crystal & symmetry & theory & result & measured \\
\hline
KCdSb & P4/nmm & DFT (PBEsol) & single-crystal elastic constant C44 9.82 GPa; Poisson's ratio (Hill) 0.275; polycrystalline longitudinal sound velocity 2.952 km s⁻¹; polycrystalline shear wave velocity 1.645 km s⁻¹; Debye temperature from elastic constants 173.3 K & longitudinal speed of sound 2.688 km/s (tetragonal, ceramic, 300 K, ultrasonic echometer), transverse speed of sound 1.565 km/s (tetragonal, ceramic, 300 K, ultrasonic echometer) \\
lithium niobate-type magnesium titanate & - & SevenNet-0 (machine-learned potential) & single-crystal elastic constant C44 54.47 GPa; Poisson's ratio (Hill) 0.314; polycrystalline longitudinal sound velocity 7.918 km s⁻¹; polycrystalline shear wave velocity 4.125 km s⁻¹; Debye temperature from elastic constants 626.5 K & MgTiO3 (R-3): Debye temperature 687 K (from elastic constants, from the density and sound velocities measured by Liebermann); MgTiO3 (ilmenite structure, R-3): longitudinal speed of sound 8.38 km/s (polycrystal), transverse speed of sound 4.49 km/s (polycrystal) \\
Ga2Tl2Se3Te & P3m1 & MACE-MPA-0+D3(BJ) (machine-learned potential) & single-crystal elastic constant C44 5.79 GPa & - \\
NiSc5Sb3 & P6_3/mcm & MACE-MPA-0 (machine-learned potential) & single-crystal elastic constant C44 33.10 GPa; Poisson's ratio (Hill) 0.269; polycrystalline longitudinal sound velocity 4.604 km s⁻¹; polycrystalline shear wave velocity 2.588 km s⁻¹; Debye temperature from elastic constants 309.5 K & - \\
GaIn2P2Sb & P3m1 & PET-MAD-S 1.6+D3(BJ) (machine-learned potential) & single-crystal elastic constant C44 25.33 GPa; Poisson's ratio (Hill) 0.295; Vickers hardness HV from an empirical formula 4.378 GPa; polycrystalline longitudinal sound velocity 4.423 km s⁻¹; polycrystalline shear wave velocity 2.386 km s⁻¹; Debye temperature from elastic constants 266.8 K & - \\
Pb2GeGa5 & P3m1 & PET-MAD-S 1.6 (machine-learned potential) & single-crystal elastic constant C44 10.83 GPa; Poisson's ratio (Hill) 0.359; polycrystalline longitudinal sound velocity 3.165 km s⁻¹; polycrystalline shear wave velocity 1.482 km s⁻¹; Debye temperature from elastic constants 170.1 K & - \\
ScYN2 & P4/mmm & DFT-LDA & single-crystal elastic constant C44 147.2 GPa & - \\
Ga2InAsSb2 & I-4m2 & PET-MAD-S 1.6 (machine-learned potential) & single-crystal elastic constant C44 35.53 GPa & - \\